Calculated properties

[DFT (LDA)] PtZrHfS6 [No. 156]: bulk modulus = 55 GPa
[DFT-PBEsol] In8Ta3Hf [No. 139] (remark: doubtful): mixing energy relative to HfIn2 and TaIn2 in the P4/mmm structure = -2.380 meV per atom
[DFT (r2SCAN)] CsBiS2 [R-3m]: calculated energy gap = 1.57 eV; vs experiment: CsBiS2 (β, CsSbS2 type, P21/c): band gap 1.43 eV
[DFT (LDA)] 1T-platinum disulfide [No. 164] (remark: doubtful: it relaxed to a cell whose proportions differ from the given one's by over 8%): mean atomic volume = 16.4 A^3/atom; vs experiment: volume 18.26 Å³/atom (diffraction)
[hybrid DFT (HSE06)] K2Cs2H3Br [No. 47]: calculated energy gap = 3.60 eV
[hybrid DFT (HSE06)] Pb2ZnSn3S6 [C2/m]: CBM effective mass = 0.18 m₀
[DFT (r2SCAN)] ZnGa2In [No. 123], with the lattice vectors of InGa2Sn: mean nearest-neighbour (NN) spacing = 3.109 Å, average nearest-neighbor distance at the 14-coordinate Zn site = 3.310 Å
[DFT (r2SCAN)] chalcopyrite SnCdSb2: mean atomic volume = 35.0 A^3/atom
[optB86b-vdW] NiAs-type ScTe [P63/mmc], +3% uniaxial strain along [11-20], other dimensions held: calculated energy gap = 0.00 eV
[hybrid DFT (HSE06)] Ti2TaSiC4 [No. 156]: ΔEf = -0.18 eV per atom
[PET-OMAD-S (machine-learned potential)] SrPtCu [P-6m2]: bulk modulus = 75 GPa
[r2SCAN+D4] ordered AlP0.6Sb0.4 [No. 160]: calculated minimum direct energy gap = 0.908 eV
[HLE16] BiAgSrBa [No. 216], (111) plane strained biaxially by +4.5%: calculated energy gap = 0.25 eV
[DFT-PBEsol] B2NAs [No. 31]: ΔEf = -0.02 eV per atom
[DFT (r2SCAN)] tricopper silicide [No. 221]: density ρ = 7.808 g/cc, mean nearest-neighbour (NN) spacing = 2.543 Å, lattice parameter a = 3.596 Å, average nearest-neighbor distance at the 12-coordinate Cu site = 2.543 Å
[PET-OMat-S (machine-learned potential)] CoNb [P4/mmm]: max. Γ phonon freq. (computed cell) = 256.2 1/cm
[DD-RSH-CAM] AgK3Rb2O2Te [No. 25], +3% (100) biaxial strain, out-of-plane dimension fixed: calculated minimum direct energy gap = 3.661 eV
[revTPSS] K2NbRuO6 [P4/mmm]: magnetic moment = 0.11 μB/atom
[PET-MAD-S 1.6 (machine-learned potential)] Zn3Be2S5 [No. 160]: mean atomic volume = 17.5 A^3/atom
[DFT-PBEsol] AlGa2ScO6 [No. 12]: min. optical phonon freq. at Γ (imag. as negative) = -87.86 1/cm, mean clamped-ion dielectric constant = 4.445, mean long-wavelength refractive index = 2.108
[DFT-PBEsol] TiNi3 [Pm-3m], on the lattice of TiIr3: magnetic moment = 0.00 μB/atom
[PET-OMat-S (machine-learned potential)] Sn7Ge [I-42m]: mean atomic volume = 27.2 A^3/atom
[WC] SnRbTe2F [No. 11], with the lattice vectors of RbSnSe2F: calculated energy gap = 0.00 eV
[rVV10] C3H12GaN [No. 160]: ΔEf = -0.13 eV per atom
[rVV10] PtLaI [No. 164], (0001) plane strained biaxially by +2.25%: calculated minimum direct energy gap = 1.181 eV
[r2SCANh] In3P2Sb [P-4m2]: calculated minimum direct energy gap = 0.721 eV
[MS-PBEl] TiWHfN3 [No. 164]: density of states N(E) averaged over approximately EF ± 0.4 eV = 0.437 states/eV per atom
[hybrid DFT (HSE06)] IrCsTe2 [No. 166], uniaxial strain ∥ [0001]: +0.75%: calculated energy gap = 1.59 eV
[hybrid DFT (HSE06)] WO3 [P4/nmm] (remark: doubtful: two programs disagree under PBEsol): shortest bond length from O to its first coordination sphere = 1.725 Å
[MN15] SrCsH2F [No. 123], +3% (001) biaxial strain, out-of-plane dimension fixed: calculated minimum direct energy gap = 5.161 eV
[OFR2] ordered PdGe0.5Si0.5 [No. 26]: mean atomic volume = 15.3 A^3/atom
[optB88-vdW] L12 titanium trialuminide: min. optical phonon freq. at Γ (imag. as negative) = 244.8 1/cm